* GeSiO4 in Imm2: HSEsol calculated direct band gap 6.177 eV
* wurtzite SiC, (10-10)-plane biaxial strain: +1.2%: MEAM (force field) E_strained − E_unstrained 4.745 meV atom⁻¹, direction-averaged in-plane stress σip (positive for tension) 6.005 GPa
* ZrHfN2 in Cm: SevenNet-l3i5 (machine-learned potential) incompressibility 252 GPa
* ZrHfCN in R3m, (10-10)-plane biaxial strain: -3.6%: DFT (PBE) density of states N(E) averaged over approximately EF ± 0.2 eV 0.236 states/eV per atom, ⟨vF⟩ 8.698 10⁵ m/s
* hexagonal close-packed Li, (11-20)-plane biaxial strain: +1.2%: DFT (PBEsol) volume per atom 20.5 Å3/atom; vs measured: unstrained Li (P63/mmc): volume 21.34 Å³/atom (78 K, diffraction)
* MnBaSb2 in I4/mmm, (001)-plane biaxial strain: -0.5%: hybrid DFT (HSE06) calculated band-gap energy 0.00 eV
* In2AlGaAs4 in Pm, +1.5% uniaxial strain along [100]: DFT (PBEsol) unit cell dimension a 7.273 Å, lattice parameter b 4.121 Å, lattice parameter c 20.39 Å, density ρ 5.102 g/cm3, mean nearest-neighbour distance 2.504 Å, smallest first-neighbour distance of aluminum 2.460 Å
* MoW3Se8 in Imm2: PBE+D3(BJ) hole conductivity effective mass (directional harmonic mean) 0.863 m₀
* AlGa2Sb2As in P3m1: DFT (PBEsol) density ρ 5.032 g/cm3, mean nearest-neighbour distance 2.551 Å, unit cell dimension a 4.224 Å, lattice parameter c 10.36 Å, average Sb-site bond length (4 nearest neighbors) 2.621 Å
* BiSBr, atomically thin sheet, under an in-plane biaxial strain of -1.5%: DFT (PBEsol) (remark: doubtful) hole conductivity effective mass (directional harmonic mean) 0.746 m₀
* WReO6 in P4/mbm: PET-OMAD-S (machine-learned potential) (remark: without LO-TO splitting) maximum zone-center phonon frequency (no LO-TO splitting) 1019 cm^-1
* Zn5SSe4 in R3m: WC volume per atom 21.7 Å3/atom
* InN: PBE+D3(BJ) volume per atom 15.8 Å3/atom; vs measured: volume 15.39 Å³/atom (diffraction)
* Bi2BrICl4, atomically thin sheet: GLLB-SC CBM effective mass 0.76 m₀
* HfC in Fm-3m, at the lattice parameters of TaC: DFT (r2SCAN) density of states N(E) averaged over approximately EF ± 0.2 eV 0.128 states/eV per atom
* Al2Ga3InN6 in Cm: PW91 calculated band-gap energy 1.83 eV
* SnS, atomically thin sheet: DFT (PBEsol) unit cell dimension a 4.035 Å, lattice parameter b 4.090 Å, mean nearest-neighbour distance 2.557 Å, vertical distance between the top and bottom atoms 2.840 Å, smallest first-neighbour distance of sulfur 2.557 Å, maximum distance from S to its first-shell neighbors 3.006 Å
* PtSnS4, atomically thin sheet: DFT (PBE) (remark: doubtful: it includes the strain energy of another functional's geometry) enthalpy of formation -0.39 eV per atom
* BiSrBa in Imm2, (100)-plane biaxial strain: -3.6%: PET-OMat-S (machine-learned potential) E_strained − E_unstrained 21.06 meV atom⁻¹, direction-averaged in-plane stress σip (positive for tension) -2.281 GPa
* Sb2Te3, sheet, +1.6% uniaxial strain along a shortest lattice vector, other dimensions held: HSE06@PBE electron affinity χ 4.30 eV
* chalcopyrite MgSiAs2: DFT (PBEsol) volume per atom 23.4 Å3/atom
* SnHfBaSrO6 in P4/mmm: DFT (PBEsol) enthalpy of formation -2.92 eV per atom
* VTi2CN2 in Imm2: PET-OMAD-S (machine-learned potential) lowest q = 0 optical phonon frequency ν_opt (minus sign if imaginary) 209.6 cm^-1
* NbVN2 in P63/mmc: PET-OMat-S (machine-learned potential) elastic modulus C44 224.0 GPa, Voigt-Reuss-Hill Poisson ratio ν_VRH 0.212, aggregate compressional wave velocity VP 9.279 km s⁻¹, polycrystalline shear wave velocity 5.608 km s⁻¹, elastic Debye temperature θD 860.5 K
* Cs3CuMnO4 in Cmcm: PBE+U calculated k-mesh bandgap (can be wider than the actual bandgap, values under 0.1 eV given as 0) 0.82 eV
* NbAg2NaTe4 in I-42m: DFT (PBE) volume per atom 35.4 Å3/atom
* glaserite-type K3NaSe2O8 in P-3m1, -3% uniaxial strain along [1-100]: DFT-LDA calculated direct band gap 3.800 eV
* GaAgCs2Cl6 in P4/mmm: DFT (PBEsol) unit cell dimension a 5.054 Å, lattice parameter c 10.38 Å, density ρ 4.110 g/cm3, mean nearest-neighbour distance 2.657 Å
* ZrLi2F6 in P-31m, (0001)-plane biaxial strain: +1%: SCAN volume per atom 11.0 Å3/atom; vs measured: unstrained ZrLi2F6 (P-31m): volume 11.12 Å³/atom (diffraction)
* LiHS in Ama2: DFT (r2SCAN) volume per atom 15.6 Å3/atom; vs measured: volume 15.90 Å³/atom (diffraction)
* W2TaGe3Si3 in I4mm: optB88-vdW enthalpy of formation -0.05 eV per atom
* NiFeV6 in Pm-3: SevenNet-l3i5 (machine-learned potential) volume per atom 12.7 Å3/atom